DFT results

Within HSE03, ZnSiO3 (space group Pnma) is found to have a computed smallest direct gap of 5.487 eV.
Within DFT (PBEsol), monoclinic In2S2Se (space group Cc, monoclinic) (-4.5% biaxial strain in the (001) plane, other dimensions held) is found to have a mean NN distance of 2.485 Å, a shortest bond length from S to its first coordination sphere of 2.460 Å and a maximum distance from S to its first-shell neighbors of 2.700 Å.
orthorhombic ordered Zr0.5Ti4.5Ge3 (space group Amm2, orthorhombic) (+0.8% biaxial strain in the (010) plane) was studied in DFT (PBE), where its volume per atom equals 16.8 Å³ per atom.
orthorhombic IrO8RuTi2 (space group Cmm2, orthorhombic) (-3% uniaxial strain along [010]) was studied in SevenNet-0 (machine-learned potential), where its volume per atom equals 10.8 Å³ per atom.
Within PBEsol+D3(BJ), B3 aluminum monophosphide is found to have a volume per atom of 20.0 Å³ per atom.
Within DFT (r2SCAN), orthorhombic GeO8SiSn2 (space group Cmmm, orthorhombic) (remark: doubtful: it includes the strain energy of another functional's geometry) is found to have an E_f of -2.05 eV/atom.
Within GW (G₀W₀@PBEsol), tetragonal strontium zirconium trioxide (space group P4mm, tetragonal) is found to have a computed VBM–CBM gap of 5.17 eV.
rhombohedral Cd3Ga2O6 (space group R3m, rhombohedral) was studied in SevenNet-0 (machine-learned potential), where its stiffness matrix element C44 equals 19.01 GPa.
Within Buckingham (force field), rutile titanium(IV) oxide (space group P4_2/mnm, tetragonal) (+1.5% biaxial strain in the (001) plane, other dimensions held) is found to have an energy relative to the unstrained structure of 7.461 meV per atom and an average in-plane normal stress (+ tensile, − compressive) of 7.563 GPa.
rhombohedral zinc germanium dinitride (space group R-3m, rhombohedral) was studied in PET-OMat-S (machine-learned potential), where its frequency of the lowest Γ-point optical mode (negative values denote imaginary frequencies) equals 87.17 1/cm.
InGaAlSb3 (space group P3m1) (-2% uniaxial strain along [1-100]) was studied in DFT (PBE), where its volume per atom equals 32.3 Å³ per atom.
clausthalite (lead monoselenide) (-1.6% biaxial strain in the (001) plane) was studied in PET-OMat-S (machine-learned potential) (remark: without LO-TO splitting), where its highest phonon wavenumber at q = 0 (without LO–TO splitting) equals 53 1/cm. In experiments on unstrained PbSe (Fm-3m), the zone-centre TO phonon is 44 cm⁻¹ (300 K).
Within DFT (PBEsol), monoclinic AgCu7O4 (space group C2/m, monoclinic) (+4.5% biaxial strain in the (001) plane) is found to have a length of lattice vector a of 6.637 Å, a cell parameter along the b axis of 6.013 Å, a unit-cell edge length c of 8.049 Å, a theoretical density of 6.436 g/cm3, a mean NN distance of 1.860 Å and a shortest bond length from O to its first coordination sphere of 1.820 Å.
Within DFT (PBE), cubic CaO6PbRuZr (space group F-43m, cubic) is found to have a volume per atom of 13.2 Å³ per atom.
Na4H3F (space group P4/mmm) was studied in DFT (PBEsol), where its volume per atom equals 13.3 Å³ per atom.
A sheet of SnS was studied in DFT (PBE), where its electron effective mass equals 0.19 m_e.
rhombohedral BiCo3Li2O8 (space group R-3m, rhombohedral) was studied in PBE+U, where its largest local magnetic moment (spin contribution) equals 0.000 μB.
A freestanding sheet of ordered Sn0.5Ge0.5Se (+1% biaxial strain in its plane) was studied in revTPSS (remark: doubtful), where its ionization potential (IP) equals 4.67 eV.
Within DFT (PBEsol), orthorhombic lead zirconate titanate 50/50 (space group Amm2, orthorhombic) is found to have an E_f of -2.45 eV/atom.
Ru3PtPdSi5 (space group P4mm) was studied in optB86b-vdW (remark: doubtful: it includes the strain energy of another functional's geometry), where its E_f equals -0.43 eV/atom.
rhombohedral N3TaW2 (space group R32, rhombohedral) was studied in DFT (PBE), where its DOS within ~0.2 eV of E_F equals 0.462 states/eV per atom.
Within rev-vdW-DF2, trigonal Fe2Ge2O5 (space group P-3m1, trigonal) is found to have a DOS within ~0.2 eV of E_F of 0.633 states/eV per atom, a degree of spin polarisation around E_F of -36.05 % and a largest local magnetic moment (spin contribution) of 3.134 μB.
layered Li2MnO3 was studied in PW91 (remark: not the ground state), where its total magnetic moment per atom equals 0.50 μB/atom.
Within PBE+D3(BJ), W2SSe3 (space group P3m1) is found to have a theoretical density of 9.169 g/cm3, a mean NN distance of 2.494 Å, a length of lattice vector a of 3.248 Å, a unit-cell edge length c of 12.62 Å and an avg. NN distance at the W site (6 neighbors) of 2.504 Å.
Within DFT (r2SCAN), monoclinic C3HfN3Ti5 (space group Cm, monoclinic) (+3.6% biaxial strain in the (100) plane, other dimensions held) is found to have a DOS within ~0.4 eV of E_F of 0.325 states/eV per atom, an energy relative to the unstrained structure of 49.87 meV per atom and an average in-plane normal stress (+ tensile, − compressive) of 19.81 GPa.
Within DFT (PBEsol), tetragonal copper scandium oxide (space group P4/mmm, tetragonal) is found to have a DOS within ~0.2 eV of E_F of 0.284 states/eV per atom and a mean carrier speed at the Fermi energy of 5.414 10⁵ m/s.
Within PBE+D3, B1 indium mononitride (remark: without LO-TO splitting) is found to have a highest phonon wavenumber at q = 0 (without LO–TO splitting) of 264 1/cm. When InN (F-43m) is measured, the highest zone-centre phonon is 457 cm⁻¹ (film, Raman scattering).
Within DFT (r2SCAN), tetragonal Nb4Ru8TaTi3 (space group P4mm, tetragonal) (remark: doubtful) is found to have a maximum distance from Ru to its first-shell neighbors of 3.403 Å.
Within PET-OMat-S (machine-learned potential), orthorhombic CuHfSb3Ti (space group Pmm2, orthorhombic) (remark: without LO-TO splitting) is found to have a highest phonon wavenumber at q = 0 (without LO–TO splitting) of 222 1/cm.
Within vdW-DF-cx, trigonal CrN6Nb4Ta (space group P3m1, trigonal) is found to have a DOS within ~0.4 eV of E_F of 0.299 states/eV per atom.
YAlO3 (space group Imma) (at 2 GPa) was studied in GW (G₀W₀@PBEsol), where its computed VBM–CBM gap equals 6.47 eV.
2H-SiC (space group P63mc) was studied in DFT-LDA (remark: doubtful: it includes the strain energy of another functional's geometry), where its relative energy vs. the P3m1 polymorph equals 4.73 meV per atom.